Computed values

Calculations on RhO (rhodium(II) oxide) (P4_2/mmc) with r2SCAN yield an atomic volume of 11 Å³/atom.
Calculations on Li4IrGa2 (R-3m) with r2SCAN yield an atomic volume of 15 Å³/atom.
Calculations on V3Tc2F15 (R32) with r²SCAN+U yield an atomic volume of 15 Å³/atom.
Calculations on CaMgF4 (C2/c) with r2SCAN yield an atomic volume of 12 Å³/atom.
Calculations on LaRe2Si2 (I4/mmm) with r2SCAN yield an atomic volume of 18 Å³/atom. In the lab, LaRe2Si2 (Imma) shows a volume of 18.08 Å³/atom (diffraction).
Calculations on RuV2Cl6 (R-3) with r²SCAN+rVV10 yield an atomic volume of 21 Å³/atom.
Calculations on Rb2KYBr6 (P4_2/m) with r²SCAN+rVV10 yield an atomic volume of 34 Å³/atom.
With r2SCAN, we obtain for LiCo3CrS5 (R-3m) an atomic volume of 17 Å³/atom.
With r2SCAN, we obtain for SrTcGe (P4/nmm) an atomic volume of 25 Å³/atom.
With r²SCAN+rVV10, we obtain for Na2Nb4O7(SeO3)4 (P-1) an atomic volume of 14 Å³/atom.
Calculations on Mn2FeOF5 (Cm) with r²SCAN+rVV10 yield an atomic volume of 12 Å³/atom.
Calculations on MgPO3F (R-3) with r²SCAN+rVV10 yield an atomic volume of 12 Å³/atom.